Simulation summary

## Ni3Hf2Si4 in Cmce
DFT (PBE) results
formation enthalpy: -0.74 eV atom⁻¹

## SiO2 in I4132
DFT (PBE) results
formation enthalpy: -2.62 eV atom⁻¹
measured: SiO2 (cristobalite): formation enthalpy = -909.5 kJ/mol (298 K, marked uncertain)

## Co2Cs2O5 in C2/m
r²SCAN+U results
V/N: 19.3 Å³ per atom

## Tl2Hg3Se4 in Pbcn
r²SCAN+rVV10 results
calculated electronic band gap: 1.08 eV
measured: Tl2Hg3Se4 (C2/c): optical gap = 1.57 eV (at an unstated temperature)

## NiIBr in P63mc
r²SCAN+rVV10 results
density ρ: 5.60 g/cm³
decomposition energy ΔEd (compound minus competing phases): 25 meV per atom
atomization energy per atom: 3.11 eV atom⁻¹

## TiO2 in C2/m
DFT (PBE) results
density ρ: 3.45 g/cm³
decomposition energy ΔEd (compound minus competing phases): 21 meV per atom
atomization energy per atom: 6.88 eV atom⁻¹
measured: TiO2 (phase not stated): cohesive energy = 1913 kJ/mol, or 6.609 eV per atom (standard enthalpy of atomisation at 298 K); TiO2 (rutile, P42/mnm): density = 4.1 g/cm³ (powder)

## MgCdTe2 in I-42d
DFT (PBE) results
V/N: 35.3 Å³ per atom

## CoSrF4 in I41/a
r²SCAN+U results
V/N: 14.3 Å³ per atom

## tetragonal V2FeO4
DFT (r2SCAN) results
net spin moment: 1.14 Bohr magnetons per atom
measured: V2FeO4 (spinel, Fd-3m): saturation moment per atom = 0.151 μB (4 K)

## PtYGe in P-6m2
DFT (r2SCAN) results
density ρ: 9.99 g/cm³
decomposition energy ΔEd (compound minus competing phases): 46 meV per atom
atomization energy per atom: 5.75 eV atom⁻¹
DOS at the Fermi level: 0.47 per eV per atom

## Mn2OCl2 in I-4m2
r²SCAN+U+rVV10 results
transport spin polarization for the optimal current direction: 0.0 %
maximal altermagnetic spin-splitting energy: 0.00 eV
average AM spin splitting: 0.000 eV
energy of the lowest non-altermagnetic order relative to the lowest altermagnetic order: -1.9 meV per magnetic atom

## Os3YSi2 in P6/mmm
DFT (r2SCAN) results
net spin moment: 0.15 Bohr magnetons per atom

## LiYS2 in R-3m
DFT (PBE) results
calculated Eg (direct): 2.96 eV

## CuLiK2Te2 in P-6m2
hybrid DFT (HSE06) results
calculated electronic band gap: 1.91 eV

## ReHfSr2O6 in P-62c
DFT (r2SCAN) results
net spin moment: 0.00 Bohr magnetons per atom

## CoMoTeO6 in P21212
r²SCAN+rVV10 results
maximum on-site magnetic moment: 2.55 μ_B
saturation magnetisation μ_0M_s: 0.00 T
measured: ordered moment = 3.59 μB (for Co, 2 K, powder neutron diffraction)

## Cr2NiO7 in C2
r²SCAN+U results
maximum on-site magnetic moment: 1.68 μ_B
saturation magnetisation μ_0M_s: 0.00 T
FM stabilisation energy against the most favourable competing order: -5 meV per magnetic atom

## AuKTe in P63/mmc
hybrid DFT (HSE06) results
calculated electronic band gap: 0.00 eV

## Ta3MgH5 in Cm
DFT (r2SCAN) results
V/N: 9.6 Å³ per atom

## NiSiP2 in P-1
DFT (r2SCAN) results
formation enthalpy: -0.30 eV atom⁻¹

## KCN in Pmmn
DFT (PBE) results
density ρ: 1.53 g/cm³
atomization energy per atom: 4.95 eV atom⁻¹
measured: KCN (cubic, Fm-3m): density = 1.52 g/cm³ (298 K)

## Ti2P in P-62m
DFT (r2SCAN) results
V/N: 14.7 Å³ per atom

## TiCrTl2Cl6 in C2/m
DFT (r2SCAN) results
density ρ: 4.61 g/cm³
decomposition energy ΔEd (compound minus competing phases): 0 meV per atom
atomization energy per atom: 3.47 eV atom⁻¹

## K5Mo4Re7O31 in Amm2
DFT (r2SCAN) results
formation enthalpy: -1.96 eV atom⁻¹